Compound & Symmetry & System & observed & Method & Remark & Result \\
\hline
Cu2CdSiTe2Se2 & Fmm2 & temperature: 300 & - & HSE06 & - & lattice thermal conductivity in its best direction at 300 K by the Boltzmann equation in HSE06 3.37 W/(m K); mean lattice thermal conductivity with one isotope of each element at 300 K by the Boltzmann equation in HSE06 3.07 W/(m K); share of the heat-carrying phonons' scattering that is by four-phonon collisions at 300 K by the Boltzmann equation in HSE06 15.0 %; free path beyond which half of the heat is carried at 300 K by the Boltzmann equation in HSE06 107.1 nm; lattice thermal conductivity along a at 300 K by the Boltzmann equation in HSE06 3.07 W/(m K); lattice thermal conductivity along b at 300 K by the Boltzmann equation in HSE06 3.37 W/(m K) \\
cubic Au$_3$Bi$_4$Lu$_3$ & I$\bar{4}$3d & - & - & HSE06 & - & lattice thermal conductivity in its best direction at 300 K by the Boltzmann equation in HSE06 0.89 W/(m K) \\
trigonal AgLuTe$_2$ & P3m1 & - & - & HSE06 & - & lattice thermal conductivity in its best direction at 300 K by the Boltzmann equation in HSE06 1.01 W/(m K) \\
tetragonal CdCu$_2$O$_4$ & I4$_1$/a & - & - & HSE06 & - & lattice thermal conductivity in its best direction at 300 K by the Boltzmann equation in HSE06 8.95 W/(m K) \\
stannite-type CdCu$_2$SiTe$_4$ & - & - & - & HSE06 & - & lattice thermal conductivity in its best direction at 300 K by the Boltzmann equation in HSE06 4.97 W/(m K) \\
monoclinic As$_2$BaMn$_2$O$_9$ & C2 & temperature: 300 & - & HSE06 & without scattering by spins & lattice thermal conductivity in its best direction at 300 K by the Boltzmann equation in HSE06 3.66 W/(m K); mean lattice thermal conductivity with one isotope of each element at 300 K by the Boltzmann equation in HSE06 2.55 W/(m K); lattice thermal conductivity along a at 300 K by the Boltzmann equation in HSE06 3.63 W/(m K); lattice thermal conductivity along b at 300 K by the Boltzmann equation in HSE06 2.54 W/(m K); lattice thermal conductivity along c at 300 K by the Boltzmann equation in HSE06 1.51 W/(m K) \\
sulvanite Cu3VS4 & P-43m & temperature: 300 & - & HSE06 & - & lattice thermal conductivity in its best direction at 300 K by the Boltzmann equation in HSE06 7.73 W/(m K); mean lattice thermal conductivity with one isotope of each element at 300 K by the Boltzmann equation in HSE06 7.81 W/(m K); share of the heat-carrying phonons' scattering that is by four-phonon collisions at 300 K by the Boltzmann equation in HSE06 16.2 %; free path beyond which half of the heat is carried at 300 K by the Boltzmann equation in HSE06 209.4 nm; lattice thermal conductivity along a at 300 K by the Boltzmann equation in HSE06 7.73 W/(m K); lattice thermal conductivity along b at 300 K by the Boltzmann equation in HSE06 7.73 W/(m K) \\
Na2ZrTe3 & C2/m & - & - & HSE06 & - & lattice thermal conductivity in its best direction at 300 K by the Boltzmann equation in HSE06 0.86 W/(m K); rise in the lattice thermal conductivity in HSE06 at 300 K with one isotope of each element 0.31 % \\
Zn2GeSiAs4 & I-4 & - & - & HSE06 & - & lattice thermal conductivity in its best direction at 300 K by the Boltzmann equation in HSE06 19.33 W/(m K); rise in the lattice thermal conductivity in HSE06 at 300 K with one isotope of each element 3.34 % \\
K2HgO2 & I4/mmm & - & - & HSE06 & - & lattice thermal conductivity in its best direction at 300 K by the Boltzmann equation in HSE06 3.17 W/(m K) \\
tetragonal Ag$_2$CdGeTe$_4$ & I$\bar{4}$ & temperature: 300 & - & HSE06 & - & lattice thermal conductivity in its best direction at 300 K by the Boltzmann equation in HSE06 1.30 W/(m K); mean lattice thermal conductivity with one isotope of each element at 300 K by the Boltzmann equation in HSE06 1.26 W/(m K); share of the heat-carrying phonons' scattering that is by four-phonon collisions at 300 K by the Boltzmann equation in HSE06 23.9 %; free path beyond which half of the heat is carried at 300 K by the Boltzmann equation in HSE06 82.3 nm; lattice thermal conductivity along a at 300 K by the Boltzmann equation in HSE06 1.23 W/(m K); lattice thermal conductivity along b at 300 K by the Boltzmann equation in HSE06 1.23 W/(m K) \\
Hg2ZnTe3 & Imm2 & temperature: 300 & - & HSE06 & - & lattice thermal conductivity in its best direction at 300 K by the Boltzmann equation in HSE06 1.54 W/(m K); mean lattice thermal conductivity with one isotope of each element at 300 K by the Boltzmann equation in HSE06 1.41 W/(m K); share of the heat-carrying phonons' scattering that is by four-phonon collisions at 300 K by the Boltzmann equation in HSE06 27.9 %; free path beyond which half of the heat is carried at 300 K by the Boltzmann equation in HSE06 78.7 nm; lattice thermal conductivity along a at 300 K by the Boltzmann equation in HSE06 1.54 W/(m K); lattice thermal conductivity along b at 300 K by the Boltzmann equation in HSE06 1.33 W/(m K) \\
tetragonal MgTe$_5$Zn$_4$ & I$\bar{4}$ & temperature: 300 & - & HSE06 & - & lattice thermal conductivity in its best direction at 300 K by the Boltzmann equation in HSE06 14.11 W/(m K); mean lattice thermal conductivity with one isotope of each element at 300 K by the Boltzmann equation in HSE06 14.49 W/(m K); share of the heat-carrying phonons' scattering that is by four-phonon collisions at 300 K by the Boltzmann equation in HSE06 18.6 %; free path beyond which half of the heat is carried at 300 K by the Boltzmann equation in HSE06 521.9 nm; lattice thermal conductivity along a at 300 K by the Boltzmann equation in HSE06 14.11 W/(m K); lattice thermal conductivity along b at 300 K by the Boltzmann equation in HSE06 14.11 W/(m K) \\
rhombohedral B$_4$Ga$_3$NdO$_{12}$ & R32 & - & - & HSE06 & - & lattice thermal conductivity in its best direction at 300 K by the Boltzmann equation in HSE06 5.52 W/(m K); rise in the lattice thermal conductivity in HSE06 at 300 K with one isotope of each element 1.73 % \\
chalcopyrite As$_2$SiZn & I$\bar{4}$2d & temperature: 300 & thermal conductivity = 14 W/(m K) (300 K) & HSE06 & - & lattice thermal conductivity in its best direction at 300 K by the Boltzmann equation in HSE06 21.18 W/(m K); mean lattice thermal conductivity with one isotope of each element at 300 K by the Boltzmann equation in HSE06 21.84 W/(m K); share of the heat-carrying phonons' scattering that is by four-phonon collisions at 300 K by the Boltzmann equation in HSE06 9.3 %; free path beyond which half of the heat is carried at 300 K by the Boltzmann equation in HSE06 268.2 nm; lattice thermal conductivity along a at 300 K by the Boltzmann equation in HSE06 21.18 W/(m K); lattice thermal conductivity along b at 300 K by the Boltzmann equation in HSE06 21.18 W/(m K) \\
tetragonal CdS$_5$Zn$_4$ & I$\bar{4}$ & temperature: 300 & - & HSE06 & - & lattice thermal conductivity in its best direction at 300 K by the Boltzmann equation in HSE06 15.76 W/(m K); mean lattice thermal conductivity with one isotope of each element at 300 K by the Boltzmann equation in HSE06 16.21 W/(m K); share of the heat-carrying phonons' scattering that is by four-phonon collisions at 300 K by the Boltzmann equation in HSE06 14.3 %; free path beyond which half of the heat is carried at 300 K by the Boltzmann equation in HSE06 300.9 nm; lattice thermal conductivity along a at 300 K by the Boltzmann equation in HSE06 15.76 W/(m K); lattice thermal conductivity along b at 300 K by the Boltzmann equation in HSE06 15.76 W/(m K) \\
hexagonal Sc$_2$SiTe & P6$_3$/mmc & temperature: 300, grain: 20 & - & HSE06 & without scattering by electrons; metallic, and in good metals electrons carry most of the heat; the lattice part leaves out scattering by electrons, so may be too high & lattice thermal conductivity in its best direction at 300 K by the Boltzmann equation in HSE06 7.69 W/(m K); mean lattice thermal conductivity with one isotope of each element at 300 K by the Boltzmann equation in HSE06 7.88 W/(m K); lattice thermal conductivity along a at 300 K by the Boltzmann equation in HSE06 7.69 W/(m K); lattice thermal conductivity along b at 300 K by the Boltzmann equation in HSE06 7.69 W/(m K); lattice thermal conductivity along c at 300 K by the Boltzmann equation in HSE06 7.31 W/(m K) \\
rhombohedral B$_6$GaO$_{18}$ScSr$_6$ & R$\bar{3}$ & temperature: 300 & - & HSE06 & - & lattice thermal conductivity in its best direction at 300 K by the Boltzmann equation in HSE06 2.54 W/(m K); mean lattice thermal conductivity with one isotope of each element at 300 K by the Boltzmann equation in HSE06 2.14 W/(m K); share of the heat-carrying phonons' scattering that is by four-phonon collisions at 300 K by the Boltzmann equation in HSE06 9.1 %; free path beyond which half of the heat is carried at 300 K by the Boltzmann equation in HSE06 18.8 nm; lattice thermal conductivity along a at 300 K by the Boltzmann equation in HSE06 1.92 W/(m K); lattice thermal conductivity along b at 300 K by the Boltzmann equation in HSE06 1.92 W/(m K) \\
monoclinic Mg$_3$SSe$_2$ & Cc & temperature: 300 & - & HSE06 & - & lattice thermal conductivity in its best direction at 300 K by the Boltzmann equation in HSE06 13.54 W/(m K); mean lattice thermal conductivity with one isotope of each element at 300 K by the Boltzmann equation in HSE06 12.88 W/(m K); share of the heat-carrying phonons' scattering that is by four-phonon collisions at 300 K by the Boltzmann equation in HSE06 9.5 %; free path beyond which half of the heat is carried at 300 K by the Boltzmann equation in HSE06 134.7 nm; lattice thermal conductivity along a at 300 K by the Boltzmann equation in HSE06 13.18 W/(m K); lattice thermal conductivity along b at 300 K by the Boltzmann equation in HSE06 11.07 W/(m K) \\
thortveitite-type In$_2$O$_7$Si$_2$ & - & temperature: 300 & - & HSE06 & - & lattice thermal conductivity in its best direction at 300 K by the Boltzmann equation in HSE06 10.63 W/(m K); mean lattice thermal conductivity with one isotope of each element at 300 K by the Boltzmann equation in HSE06 9.02 W/(m K); share of the heat-carrying phonons' scattering that is by four-phonon collisions at 300 K by the Boltzmann equation in HSE06 11.2 %; free path beyond which half of the heat is carried at 300 K by the Boltzmann equation in HSE06 49.9 nm; lattice thermal conductivity along a at 300 K by the Boltzmann equation in HSE06 8.48 W/(m K); lattice thermal conductivity along b at 300 K by the Boltzmann equation in HSE06 7.93 W/(m K) \\
TeZn & - & temperature: 300 & thermal conductivity = 0.18 W/(cm K) (300 K, lattice part) & HSE06 & - & lattice thermal conductivity in its best direction at 300 K by the Boltzmann equation in HSE06 17.32 W/(m K); mean lattice thermal conductivity with one isotope of each element at 300 K by the Boltzmann equation in HSE06 17.97 W/(m K); share of the heat-carrying phonons' scattering that is by four-phonon collisions at 300 K by the Boltzmann equation in HSE06 19.1 %; free path beyond which half of the heat is carried at 300 K by the Boltzmann equation in HSE06 345.0 nm; lattice thermal conductivity along a at 300 K by the Boltzmann equation in HSE06 17.32 W/(m K); lattice thermal conductivity along b at 300 K by the Boltzmann equation in HSE06 17.32 W/(m K) \\
tetragonal Ag$_2$GeHgTe$_4$ & I$\bar{4}$ & temperature: 300 & - & HSE06 & - & lattice thermal conductivity in its best direction at 300 K by the Boltzmann equation in HSE06 0.79 W/(m K); mean lattice thermal conductivity with one isotope of each element at 300 K by the Boltzmann equation in HSE06 0.79 W/(m K); share of the heat-carrying phonons' scattering that is by four-phonon collisions at 300 K by the Boltzmann equation in HSE06 26.4 %; free path beyond which half of the heat is carried at 300 K by the Boltzmann equation in HSE06 57.6 nm; lattice thermal conductivity along a at 300 K by the Boltzmann equation in HSE06 0.79 W/(m K); lattice thermal conductivity along b at 300 K by the Boltzmann equation in HSE06 0.79 W/(m K) \\
tetragonal Ag$_2$CuS$_4$Sb & I$\bar{4}$ & temperature: 300 & - & HSE06 & - & lattice thermal conductivity in its best direction at 300 K by the Boltzmann equation in HSE06 0.89 W/(m K); mean lattice thermal conductivity with one isotope of each element at 300 K by the Boltzmann equation in HSE06 0.87 W/(m K); share of the heat-carrying phonons' scattering that is by four-phonon collisions at 300 K by the Boltzmann equation in HSE06 30.0 %; free path beyond which half of the heat is carried at 300 K by the Boltzmann equation in HSE06 24.1 nm; lattice thermal conductivity along a at 300 K by the Boltzmann equation in HSE06 0.89 W/(m K); lattice thermal conductivity along b at 300 K by the Boltzmann equation in HSE06 0.89 W/(m K) \\
monoclinic S$_2$Y & C2/m & - & - & HSE06 & - & lattice thermal conductivity in its best direction at 300 K by the Boltzmann equation in HSE06 9.38 W/(m K) \\